Computed values

Q: What does PET-OMAD-S (machine-learned potential) give for orthorhombic MgPd$_{2}$Zr [Cmmm] (remark: without LO-TO splitting)?
A: The highest zone-center phonon is 262 cm⁻¹.

Q: What does BLYP give for Cd3SbBr3 [Pm] (remark: without LO-TO splitting)?
A: The highest zone-center phonon is 180 cm⁻¹.

Q: What does PET-OMat-S (machine-learned potential) give for cubic Fe$_{3}$Sn [Pm-3n] (remark: without LO-TO splitting)?
A: The highest zone-center phonon is 266 cm⁻¹.

Q: What does HSE06+D3(BJ) give for monoclinic C$_{4}$H$_{9}$Cl$_{2}$F$_{3}$O$_{3}$PTeSb [P2$_{1}$/c] (remark: without LO-TO splitting)?
A: The highest zone-center phonon is 3209 cm⁻¹.

Q: What does SevenNet-l3i5 (machine-learned potential) give for Ti7Mo6 [R-3m] (remark: without LO-TO splitting)?
A: The highest zone-center phonon is 285 cm⁻¹.

Q: What does SevenNet-0 (machine-learned potential) give for tetragonal CoTaW$_{6}$ [P4/mmm] (remark: without LO-TO splitting)?
A: The highest zone-center phonon is 164 cm⁻¹.

Task: estimate the PET-OMat-S (machine-learned potential) result for orthorhombic Au$_{2}$CdS$_{4}$Sn [Pmn2$_{1}$] (remark: without LO-TO splitting).
Answer: highest zone-center phonon 335 cm⁻¹

Q: What does HSE06 hybrid DFT give for TiV2Mo [Immm] (remark: without LO-TO splitting)?
A: The highest zone-center phonon is 294 cm⁻¹.

Task: estimate the SevenNet-l3i5 (machine-learned potential) result for tetragonal Ba$_{3}$N$_{2}$NiO [P4/mmm] (remark: without LO-TO splitting).
Answer: highest zone-center phonon 562 cm⁻¹

Task: estimate the PET-MAD-S 1.6 (machine-learned potential) result for Cs2SnF6 [Fm-3m] (remark: without LO-TO splitting).
Answer: highest zone-center phonon 552 cm⁻¹

Q: What does MACE-MPA-0 (machine-learned potential) give for tetragonal AgPt$_{2}$Sc$_{3}$ [P4/mmm] (remark: without LO-TO splitting)?
A: The highest zone-center phonon is 228 cm⁻¹.

Measurements on C9H5F3MoO3 (P1) find a highest zone-centre phonon of 3126 cm⁻¹ (ATR infrared spectroscopy).
Task: estimate the rVV10 result for triclinic C$_{9}$H$_{5}$F$_{3}$MoO$_{3}$ [P1] (remark: without LO-TO splitting).
Answer: highest zone-center phonon 3188 cm⁻¹

Q: What does optPBE-vdW give for LiInO2 [R-3m] (remark: without LO-TO splitting)?
A: The highest zone-center phonon is 803 cm⁻¹.

Q: What does PET-OMat-S+D3(BJ) (machine-learned potential) give for monoclinic O$_{6}$P$_{4}$S [P2$_{1}$/c] (at 2 GPa) (remark: without LO-TO splitting)?
A: The highest zone-center phonon is 919 cm⁻¹.

Q: What does HSE06+D3(BJ) give for trigonal Ca$_{6}$I$_{6}$O$_{2}$S [P-31m] (remark: without LO-TO splitting)?
A: The highest zone-center phonon is 327 cm⁻¹.

Task: estimate the PET-MAD-S 1.6 (machine-learned potential) result for tetragonal PdPt$_{5}$Ta$_{4}$ [P4/mmm] (remark: without LO-TO splitting).
Answer: highest zone-center phonon 200 cm⁻¹